DFT results

DFT (PBE) predicts that CGe3 [P-6m2, no. 187] has a mean atomic volume of 18.0 Å³/atom. SevenNet-0 (machine-learned potential) predicts that MgLaAlO4 [I4mm] has a mean atomic volume of 12.5 Å³/atom. MACE-MPA-0 (machine-learned potential) gives Hf2KLuO6 [Amm2, no. 38] (at 8 GPa) a mean atomic volume of 13.3 Å³/atom. DFT (PBEsol) predicts that CaSnS2 [Cmmm] has a mean atomic volume of 23.1 Å³/atom. DFT (PBE) gives Br3CuRb4Sb [P-6m2, no. 187] a mean atomic volume of 47.5 Å³/atom. DFT (PBEsol) predicts that Ba2PbSnO6 [P4/mmm] (+1.5% uniaxial strain along [100]) has a mean atomic volume of 15.1 Å³/atom. PBE+D3(BJ) predicts that BiSbSe3 [Cm, no. 8] has a mean atomic volume of 26.7 Å³/atom. DFT (r2SCAN) predicts that CN2Ti3 [C2/m, no. 12] (C2/m order) has a mean atomic volume of 9.7 Å³/atom. DFT (PBE) predicts that TaWC2 [P4/mmm] (+3.6% biaxial strain in the (100) plane) has a mean atomic volume of 11.4 Å³/atom. DFT (r2SCAN) gives CaN2 [I4/mmm] a mean atomic volume of 12.7 Å³/atom. PET-OMat-S (machine-learned potential) predicts that AlAs4GaIn2 [Pm, no. 6] has a mean atomic volume of 26.5 Å³/atom. MACE-MPA-0 (machine-learned potential) gives AgAlO2 [Pna2_1, no. 33] (+2.4% biaxial strain in the (010) plane) a mean atomic volume of 13.6 Å³/atom. Experimentally, unstrained AgAlO2 (Pna21) has a volume of 12.73 Å³/atom (diffraction). PET-OMAD-S (machine-learned potential) gives ScIn2AlN4 [P4mm] a mean atomic volume of 11.3 Å³/atom. DFT (PBEsol) gives HgSb2Si [P4/mmm, no. 123] a mean atomic volume of 23.4 Å³/atom. DFT (PBEsol) gives ε-NTa [P-62m, no. 189] (+3% biaxial strain in the (0001) plane) a mean atomic volume of 11.7 Å³/atom. Experimentally, unstrained NTa (P-62m) has a volume of 11.34 Å³/atom (diffraction). DFT (PBEsol) gives FeNO2Sr [P4/mmm, no. 123] (at 2.5 GPa) a mean atomic volume of 10.8 Å³/atom. DFT (LDA) gives tetragonal F2Sn a mean atomic volume of 15.4 Å³/atom. Experimentally, F2Sn (P212121) has a volume of 18.11 Å³/atom (diffraction). MACE-MPA-0 (machine-learned potential) predicts that BaO9Ru3Sr2 [P4/mmm, no. 123] (+0.5% biaxial strain in the (100) plane) has a mean atomic volume of 12.9 Å³/atom. PET-MAD-S 1.6 (machine-learned potential) gives khatyrkite (Al2Cu) (at 3 GPa) a mean atomic volume of 14.1 Å³/atom. In experiments on Al2Cu (I4/mcm) at ambient pressure, the volume is 14.96 Å³/atom (diffraction). PET-OMAD-S (machine-learned potential) gives B2 AlSc (+1.5% biaxial strain in the (111) plane) a mean atomic volume of 19.2 Å³/atom. DFT (PBE) predicts that ordered Mg0.75Cd0.25O [P2/m, no. 10] has a mean atomic volume of 10.7 Å³/atom. MACE-MPA-0+D3(BJ) (machine-learned potential) gives C2InNb [P6_3mc, no. 186] a mean atomic volume of 15.4 Å³/atom. DFT (PBEsol) predicts that ordered Sn0.2Ge0.2Si0.6 [R3m, no. 160] has a mean atomic volume of 23.2 Å³/atom. DFT (PBE) gives HgMnTe2 [P-4m2, no. 115] (-0.75% biaxial strain in the (001) plane) a mean atomic volume of 33.3 Å³/atom.